| Formula | Space group | System | Theory | Remark | Result | measured |
|---|---|---|---|---|---|---|
| Be5O4F2 | No. 38 | - | HSE06 | - | computed E_gap 7.3 eV | - |
| beta-LiPb | - | - | r²SCAN | - | computed E_gap 0.0 eV | - |
| CoGe | No. 189 | - | PBEsol | - | shear modulus of elasticity 99 GPa; Young's modulus 251 GPa | - |
| PbLa2S4 | I-42d | (100) surface | r²SCAN+rVV10 | - | E_vac − E_VBM 5.0 eV | - |
| La3BiO7 | No. 63 | temperature: 900, bands: hse06, carriers: electrons, doping: 19 | r²SCAN's bands fitted to HSE06's (with spin-orbit coupling) | - | SOC-included HSE06 gap of the input bands 2.85 eV | - |
| MgCr2O4 | No. 227 | temperature: 600, mass of: Mg, mass: 200.0 | Boltzmann equation in r²SCAN+U, with Mg's mass set to 200 | without scattering by spins | κ_lat,b(600 K) from r²SCAN+U BTE calculations with the mass of one atomic species changed 15.46 W/(m K); phonon thermal conductivity in the c direction at 600 K from the BTE with r2SCAN+U force constants and an artificial mass for one element 15.46 W/(m K) | - |
| stibnite (Sb2S3) | - | - | AMSET (on r²SCAN's bands) | - | electron mobility in the photodiode 30.7 cm²/(V s); hole mobility in the photodiode 10.7 cm²/(V s) | - |
| In2MoS2 | No. 194 | - | r²SCAN | - | vF (rms) 11.82 10⁵ m/s; ħω_p,a 7.82 eV; unscreened plasma frequency along b 7.82 eV; plasma energy along the c direction 2.91 eV | - |
| DyBi | No. 225 | - | r²SCAN | 4f levels left out | computed E_gap 0.0 eV | band gap = 0 eV (metallic, no gap) |
| (11-23)-oriented InSnBi surface | No. 194 | - | r²SCAN+rVV10 | - | specific surface energy 0.5 J/m^2 | - |
| CaNbN2 | No. 166 | - | r²SCAN | - | net magnetic moment μ 0.0 Bohr magnetons per atom | - |
| NaBeP | No. 194 | temperature: 300 | Boltzmann equation in PET-MAD, on a structure that the potential relaxed and DFT didn't | - | average κL at room temperature (MLIP, BTE) 17.70 W/(m K); lattice thermal conductivity (LTC) along the highest-LTC direction, MLFF-based BTE, 300 K 23.58 W/(m K); lowest directional lattice thermal conductivity at room temperature from the Boltzmann transport equation with a machine-learning interatomic potential 5.95 W/(m K); lattice thermal conductivity anisotropy ratio κ_max/κ_min at room temperature (BTE, machine-learned potential) 3.96; isotropic average of κl at room temperature in the absence of isotopic disorder (MLFF-based Boltzmann transport calculation) 17.70 W/(m K); mean relative phonon linewidth at room temperature (BTE, machine-learning potential) 0.90 % | - |
| CaIn2O | No. 129 | no spin | r²SCAN | - | E_f -1.5 eV atom⁻¹ | - |
| TmY7Ac8O24 | No. 2 | - | HSE06 | 4f levels left out | computed E_gap 5.8 eV | - |
| Mg2InO2(BO3) | P2/m | - | PBEsol | - | volume per atom 10 Å³/atom | - |
| W2OsC | R-3m | - | PBEsol | - | B0 354 GPa | - |
| Cd8ZrTi7O24 | No. 146 | - | r²SCANh, of the electrons alone, at long wavelengths | - | refractive index n 2.261; Δn 0.141 | - |
| GaSiAsSe | P-6m2 | - | HSE06 | - | computed smallest direct gap 2.18 eV | - |
| LiMg2TaN3F | Amm2 | - | r²SCAN | - | electronic dielectric constant 6.77; lowest zone-center optical phonon frequency 137 1/cm; maximum zone-center phonon frequency with LO-TO splitting 785 1/cm; mean wavenumber of the polar vibrational modes 175 1/cm | - |
| ZnCo2O4 | No. 160 | - | r²SCAN | - | Λ50 at room temperature (phonon BTE, r2SCAN) 130.2 nm; relative weight of four-phonon processes in the scattering of heat-conducting phonons at room temperature (r2SCAN Boltzmann transport) 4.1 %; r2SCAN lattice thermal conductivity to linear CTE ratio κL/α at room temperature 3.42 MW/m | - |
| Sb2B3N3 | No. 150 | - | r²SCAN+rVV10 | - | E_f -1.0 eV atom⁻¹ | - |
| Pt6AsS11 | No. 10 | - | r²SCAN | - | E_f -0.4 eV atom⁻¹ | - |
| NaTeO3 | No. 146 | gap: G0W0 | the Bethe-Salpeter equation (on r²SCAN's bands) | - | lowest singlet exciton binding energy from the Bethe–Salpeter equation 0.237 eV; energy difference ΔE between the lowest bright exciton and the lowest singlet state 0.000 meV; splitting between the lowest singlet and the first non-dark singlet 0.000 meV; total oscillator strength of the lowest bright exciton 2.67 per nm³; polarization-maximized oscillator strength of the lowest bright excitonic transition 4.0 per nm³; energy of the lowest singlet exciton relative to the lowest triplet 115.0 meV | - |
| Cs2CdGeSe4 | No. 121 | - | HSE06 | - | computed smallest direct gap 2.95 eV | - |